Calculated properties

Compound	Space group	Method	V/N [A^3/atom]	lab value
praseodymium gallium telluride Pr3GaTe2	C2/m	r2SCAN+rVV10	31.6	-
Y2IrGa3 intermetallic	Cm	r²SCAN	19.7	-
β-VTeO4	P21/c	r2SCAN+U	13.6	volume = 12.78 Å³/atom (diffraction)
layered hexagonal MgMoN2	-	r²SCAN	9.6	volume = 9.68 Å³/atom (298 K, diffraction)
Bi2GeTe4	R-3m	HSE06+D3	30.4	volume = 29.61 Å³/atom (diffraction)
KVO2(SO4)·H2O	P21/c	HSE06	12.1	-
tantalum tungsten carbide TaW2C2	R-3m	r²SCAN	11.9	-
Mn2FeAl4 intermetallic	C2/m	r²SCAN	13.7	-
Ti8Al4CN3	P-3m1	r²SCAN	13.3	-
tantalum selenide TaSe5	Cmcm	rev-vdW-DF2	24.7	-
Ho6ErS8	Fm-3m	r²SCAN	21.7	-
titanium carbide Ti3C2	P-3m1	r²SCAN	12.1	-
CaYTl intermetallic	P63/mmc	r²SCAN	29.0	-
scandium niobium oxide Sc11Nb3O24	P1	HSE06	11.3	-
RbLa2CuS4	Cmcm	r²SCAN	26.5	-
Sc2PdAl intermetallic	Fm-3m	r²SCAN	18.9	-
Gd2MoO6	C2/c	r2SCAN+U	13.2	-
lanthanum titanium oxide La4Ti3O12	R-3	r2SCAN+rVV10	12.2	volume = 12.33 Å³/atom (diffraction)
Pd5SbP	P4/mmm	r²SCAN	15.8	-
potassium tetraborate	P-1	PBE0	12.1	volume = 11.92 Å³/atom (diffraction)
LaMgAl3 intermetallic	I4mm	r²SCAN	22.5	-
Mn2SnS4	Pnma	r²SCAN	21.5	-
Ba2MgCd6 intermetallic	P-3m1	r²SCAN	28.7	-
Zr3CuO	Cmcm	r²SCAN	16.4	-
SnGeS4	P2/m	vdW-DF3-opt2	21.2	-
scandium indium sulfide ScInS3	I41/amd	r2SCAN+rVV10	23.1	-
cerium bismuth telluride Ce3BiTe2	P-3m1	r2SCAN+rVV10	33.8	-
Sc3N2S	P-3m1	r2SCAN+rVV10	13.2	-
strontium titanium oxide SrTi2O5	C2	r²SCAN	12.2	SrTi2O5 (Cmm2): volume = 24.65 Å³/atom (diffraction)
barium indium phosphide BaIn2P2	P21/m	HSE06	27.6	volume = 26.92 Å³/atom (90 K, diffraction)
Ba5Cd2Sb4O2	C2/m	r2SCAN+rVV10	29.5	volume = 29.47 Å³/atom (200 K, diffraction)
SmNiSb2	P4/nmm	r²SCAN	23.0	-